How well do first-principles methods describe CsCuBr3 (C2221)?

Band gap. In the lab it is 1.8 eV (orthorhombic, face-sharing octahedral dimers, powder, 300 K, diffuse reflectance UV-Vis). Calculations give 0.51 eV with r²SCAN+rVV10, 1.24 eV with PBE0, 1.80 eV with HSE, 0.25 eV with GGA-PBEsol, 0.29 eV with rSCAN, 0.34 eV with r²SCAN, 0.76 eV with r²SCAN+U+rVV10, 0.27 eV with GGA-PBE and 0.28 eV with PBE+D4.

Volume. Experiment gives 30.98 Å³/atom (diffraction). Calculations give 29.55 Å³/atom with GGA-PBEsol, 29.37 Å³/atom with PET-OMAD-S (machine-learned potential), 31.38 Å³/atom with r²SCAN, 34.47 Å³/atom with MACE-MPA-0 (machine-learned potential), 29.8 Å³/atom with r²SCAN+rVV10 and 29.96 Å³/atom with r²SCAN+U+rVV10.